monoclinic Ga₆P₄AsSb (Cm, #8) / SevenNet-0 (machine-learned potential) / Debye temperature from elastic wave velocities 291.7 K
GeSiO4 (C2), at 3 GPa / PBE0@PBE / calculated band gap 7.13 eV
cubic Mn₃GaN (Pm-3m, #221) / DFT (r2SCAN) (remark: doubtful) / mean atomic volume 12.9 Å³/atom [expt.: volume = 11.85 Å³/atom (diffraction)]
Ba2ZrPbO6 (Fm-3m), on the lattice of Ba2ZrTiO6 / hybrid DFT (HSE06) / calculated band gap 4.61 eV
β-GeTe / PET-OMat-S (machine-learned potential) / bulk elastic modulus 36 GPa [expt.: GeTe (R3m): bulk modulus = 49.9 GPa]
cubic HfSiO₄ (F-43m, #216) / DFT (r2SCAN) / mean atomic volume 23.2 Å³/atom [expt.: HfSiO4 (I41/amd): volume = 10.73 Å³/atom (diffraction)]
monoclinic Nb₃WO₈ (C2/m, #12), +0.75% uniaxial strain along [010] / DFT-PBE / elastic strain energy 0.758 meV atom⁻¹ / axial stress under uniaxial loading (tensile positive) 1.988 GPa
trigonal Ge₄SiC₃ (P3m1, #156) / DFT-PBEsol / density of states N(E) averaged over approximately EF ± 0.2 eV 0.218 states/eV per atom
rock-salt InN (Fm-3m) / DFT (LDA) (remark: without LO-TO splitting) / highest Γ-point phonon frequency 285 cm^-1 [expt.: InN (F-43m): highest zone-centre phonon = 457 cm⁻¹ (film, Raman scattering)]
orthorhombic NbW₂Mo (Cmm2, #35), -2% biaxial strain in the (010) plane / DFT-PBEsol / density of states N(E) averaged over approximately EF ± 0.2 eV 0.421 states/eV per atom / mean Fermi velocity ⟨vF⟩ 7.596 10⁵ m/s / elastic strain energy 20.23 meV atom⁻¹ / mean in-plane normal stress in the tension-positive convention -10.27 GPa
hexagonal TiNbC₂ (P6₃mc, #186) / DFT (LDA) / formation energy per atom -0.23 eV per atom
monoclinic GaSbS₃ (C2/m, #12) / DFT (LDA) / formation energy per atom -0.51 eV per atom
cubic BaBrI (F-43m, #216), at 2 GPa / hybrid DFT (HSE06) / calculated band gap 5.18 eV [expt.: BaBrI (Pnma) at ambient pressure: band gap = 5.58 eV (measured exciton peak)]
trigonal Cd₂ZnTe₃ (P3m1, #156) / Stillinger-Weber (force field) / mean atomic volume 31.9 Å³/atom
monoclinic Mg₅ZnO₆ (C2/m, #12), +4.5% shear strain between [001] and [010] / PBEsol+U / elastic strain energy 5.413 meV atom⁻¹ / shear stress 4.160 GPa
tetragonal PbSnO₃ (P4mm, #99) / HSEsol / calculated direct gap Eg,dir 3.833 eV [expt.: PbSnO3 (Fd-3m): band gap = 2.8 eV (powder, UV-vis diffuse reflectance)]
SnC (Imm2) / DFT (LDA) (remark: doubtful: it includes the strain energy of another functional's geometry) / formation energy per atom 1.06 eV per atom
orthorhombic TiTa₂Si₆ (C222, #21) / DFT-PBE / density of states N(E) averaged over approximately EF ± 0.2 eV 0.234 states/eV per atom
orthorhombic YSc₂N₃ (Immm, #71) / PET-MAD-S 1.6+D3(BJ) (machine-learned potential) / mean atomic volume 12.3 Å³/atom
cubic MgSnO₃ (Pm-3m, #221) / DFT-PBE / calculated direct gap Eg,dir 1.970 eV
tetragonal Y₆AlC₂Pb (P4/mmm, #123) / revPBE (remark: doubtful: it includes the strain energy of another functional's geometry) / formation energy per atom -0.54 eV per atom
ordered CdS₀.₅Se₀.₅, freestanding sheet / DFT-PBE / hole effective mass (harmonic mean over directions) 0.251 m_e
rhombohedral MgAg₄Cd₂Sn (R-3m, #166), -1.5% uniaxial strain along [0001] / MACE-MPA-0 (machine-learned potential) / mean atomic volume 19.7 Å³/atom
zinc-blende CdS (F-43m), -0.75% uniaxial strain along [111] / Stillinger-Weber (force field) / elastic strain energy 0.488 meV atom⁻¹ / axial stress under uniaxial loading (tensile positive) -0.839 GPa